First-principles data

## aluminum zirconium oxide (Al2ZrO5) (Cmcm)
rigid-ion Morse (force field) results
atomic volume: 11.2 Å^3/atom

## In4P3Bi (Amm2)
r2SCAN+D3(BJ)+SOC results
atomic volume: 28.2 Å^3/atom

## Pb4MgSe2Te3 (R3m)
HISS results
atomic volume: 30.5 Å^3/atom

## zinc telluride (ZnTe) (F-43m)
rMS-RPBEl results
atomic volume: 29.2 Å^3/atom
observed: volume = 28.22 Å³/atom (diffraction)

## scandium lead germanide (Sc2PbGe) (Pm)
BEEF-vdW results
atomic volume: 22.8 Å^3/atom

## CmNi2 (Fd-3m)
PBEsol results
atomic volume: 14.6 Å^3/atom

## scandium rhodium sulfide (ScRhS) (F-43m)
r2SCAN results
atomic volume: 17.1 Å^3/atom

## ZrNb3C4 (Pmmm)
HSE06 results
atomic volume: 11.4 Å^3/atom